Calculated properties

Formula & Space group & Case & Functional & Remark & Ionization potential [eV] & measured \\
\hline
ordered Zr0.5Ti0.5O2 & No. 88 & (0 0 1) slab, 5.2 Å film & PBE & - & 7.36 & - \\
wurtzite indium phosphide & - & (10-10) slab, 10.8 Å film & PBEsol & - & 5.16 & InP (F-43m): ionisation energy 5.7 eV (photoemission threshold) \\
zinc-blende silicon carbide & - & (1 1 0) slab, 10.8 Å film, hydrogen-capped & PBEsol & - & 5.06 & - \\
Ge2N2O & No. 36 & (0 1 0) slab, 11.7 Å film & PBE & - & 6.63 & - \\
zirconium triselenide & No. 11 & 2D form, 2 layers & LDA+SOC & - & 5.42 & - \\
Sn4PbS3Te2 & No. 160 & (11-20) slab, 6.5 Å film & r2SCAN & - & 4.48 & - \\
tantalum pentoxide & No. 65 & (1 1 0) slab, 11.0 Å film & LDA & - & 6.82 & - \\
ordered Hf0.5Zr0.5O2 & No. 88 & (1 1 0) slab, 3.6 Å film & HSE06@PBE & - & 7.25 & - \\
AgBiAsI & No. 160 & (11-20) slab, 8.3 Å film & HSE06+D3(BJ) & doubtful: the cells may differ in a second way, such as a distortion that only some of them made, so their differences needn't come from the stated change & 5.44 & - \\
titanium dioxide-II & - & (0 0 1) slab, 4.9 Å film & HSE06 & - & 8.01 & TiO2 (P42/mnm): ionisation energy 7.36 eV (single crystal, (001) face, photoelectron spectroscopy) \\
Sb2SSeTe & No. 11 & 2D form, 2 layers & PBEsol+D3(BJ) & - & 4.94 & - \\
Cd2ZnTe3 & No. 156 & (11-20) slab, 4.6 Å film & PBE & - & 5.42 & - \\